First-principles data

Sn4AsTe3 [P4/mmm, no. 123] | r2SCAN+rVV10 | interband part of Im ε(ω) at a photon energy of 3 eV 14 | interband part of Im ε(ω) at a photon energy of 5 eV 2.5
Ca2Ag5Zn [Cmcm, no. 63] | DFT (r2SCAN) | resistivity–mean free path product along the worst axis 27.5 ×10⁻¹⁶ Ω m²
Ta2V3B2 [C2/m, no. 12] | DFT (r2SCAN) | bare Drude plasma energy 4.33 eV | lowest bare plasma energy over all polarisations 3.37 eV | first (lowest) plasmon energy 22.68 eV | solar absorptance of an opaque sample 43 % | fraction of daylight transmitted by a 10-nm-thick film 21 % | energy width ΔE of the hyperbolic window 0.00 eV
Cs4UO2(PO4)2 [P42/nmc, no. 137] | DFT (r2SCAN) | number of 3p electrons per phosphorus atom in filled states 1.1 | P 3p-band center vs. VBM (occupied states) -4.41 eV | number of 2p electrons per oxygen atom in filled states 4.9 | O 2p-band center vs. VBM (occupied states) -2.34 eV
La4AgIn [P21/m, no. 11] | DFT (r2SCAN) | elastic tensor component C11 64.4 GPa | elastic tensor component C12 26.6 GPa | elastic tensor component C13 32.3 GPa | elastic tensor component C22 56.2 GPa | elastic tensor component C23 28.4 GPa | elastic tensor component C33 65.9 GPa
Co3Be2Ge [P-3m1] | DFT (r2SCAN) | plasma frequency 5.10 eV | root mean square (RMS) electron velocity on the Fermi surface 6.09 ×10⁵ m/s | ρ0λ product 12.0 ×10⁻¹⁶ Ω m² | minimum plasma energy ħω_p 4.99 eV | largest principal plasma frequency 5.16 eV | product of resistivity and electron mean free path along the most favourable axis 11.9 ×10⁻¹⁶ Ω m²
C3H9Cl3MnN2O2 [Pca21, no. 29] | r2SCAN+U+rVV10 | net magnetization 0.00 μ_B/atom
Ba3GeO [Imma, no. 74] | hybrid DFT (HSE06) | calculated smallest valence-to-conduction band separation at the same k-point 0.31 eV | calculated E_gap with SO coupling 0.30 eV | calculated direct gap Eg,dir with spin-orbit coupling included 0.30 eV [experiment: Ba3GeO (Pnma): optical gap 0.58 eV (at an unstated temperature, by diffuse reflectance, on a polycrystal); Ba3GeO (orthorhombic inverse perovskite, Pnma): band gap 0.58 eV (ceramic, 300 K, diffuse reflectance)]
CmTaO4 [P2/c, no. 13] | DFT (r2SCAN) | enthalpy of formation -3.42 eV atom⁻¹
InCrTe2 [R-3m, no. 166] | r2SCAN+rVV10 | DOS at the Fermi level (SOC included) 0.63 per eV per atom
CaMg3Al2 [C2/m] | DFT (r2SCAN) | color coordinate L* 88 | redness (a*) -1 | color parameter b* -2 | C* value in CIELAB color space 2
h-HfRuP | DFT (r2SCAN) | mean Bader basin volume V_Bader of Hf 12.5 Å^3 | mean Bader basin volume V_Bader of Ru 16.2 Å^3 | mean Bader basin volume V_Bader of P 16.0 Å^3
Ba2ZnSbAs [P21/m] | hybrid DFT (HSE06) | calculated E_gap 0.84 eV
YFe3Ga2 [P6/mmm, no. 191] | DFT (r2SCAN) | bare Drude plasma energy 3.95 eV | lowest bare plasma energy over all polarisations 2.80 eV | first (lowest) plasmon energy 15.88 eV | Q_LSP (−ε′/ε″) at 633 nm 0.16 | solar absorptance of an opaque sample 42 % | fraction of daylight transmitted by a 10-nm-thick film 28 %
PaCo2Ni [P4/mmm] | DFT (r2SCAN) | shortest Co–Ni distance 2.66 Å | shortest Pa–Co distance 2.66 Å
Mo [Im-3m] | DFT (r2SCAN) | mean Bader basin volume V_Bader of Mo 15.6 Å^3